{"compound": "1T-hafnium diselenide", "system": "2D sheet, layer count 3", "method": "HSE06@PBE", "theoretical E_gap [eV]": 1.2, "measured": "bulk HfSe2 (P-3m1): band gap 1.1 eV"}
{"compound": "ferroelectric lithium tantalate", "method": "PW91", "average volume per atom [A^3/atom]": 11, "measured": "volume 10.57 Å³/atom (293 K, diffraction)"}
{"compound": "SbSn2", "space_group": "P2", "method": "r²SCAN", "remark": "doubtful: it includes the strain energy of another functional's geometry", "E_f [eV per atom]": 0.1}
{"compound": "rock salt gadolinium nitride(001) surface", "system": "14.8 Å thick layer", "method": "GGA-PBEsol", "WF [eV]": 2.9}